Simulation summary

c-boron nitride by revPBE => elastic constant C33 763 GPa, elastic constant C44 431 GPa, elastic constant C66 431 GPa [experiment: C44 480 GPa (cubic)]
TlAsS2 (space group P21/c) by r²SCAN+D3 => lattice constant a 6.118 Å, lattice constant b 11.374 Å, lattice constant c 12.360 Å, cell angle β 104.68 degrees
tolbachite (CuCl2) (space group C2/m) by r²SCAN+D4 => spin moment of Cu 0.57 μB [experiment: ordered moment 0.5 μB (for Cu, at 2 K, by neutron diffraction, on a powder)]
GdRh2 (space group Fd-3m) by rVV10 => magnetic moment 2.3 μB/atom [experiment: net moment 2.33 μB/atom (roughly, by magnetic measurements)]
DyAs (space group Fm-3m) by LAK => lattice constant a 5.874 Å [experiment: a = 5.78 Å (diffraction)]
CuN3 (space group I41/a) by AM05 (remark: it relaxed far from the starting structure) => formation energy 0.6 eV/atom [experiment: formation enthalpy 66.7 kcal/mol (298 K)]
double perovskite barium zinc tungstate by optB86b-vdW => lattice constant a 8.129 Å [experiment: a = 8.118 Å (diffraction)]
A15 Mo3Si (space group Pm-3n) by r²SCAN+D4 => isotropic shear modulus 143 GPa, isotropic Young's modulus 365 GPa, isotropic Poisson's ratio 0.275, elastic constant C11 509 GPa, elastic constant C12 151 GPa, elastic constant C13 151 GPa [experiment: Young's modulus 294.2 GPa (293 K), C11 505 GPa (single crystal, nanoindentation)]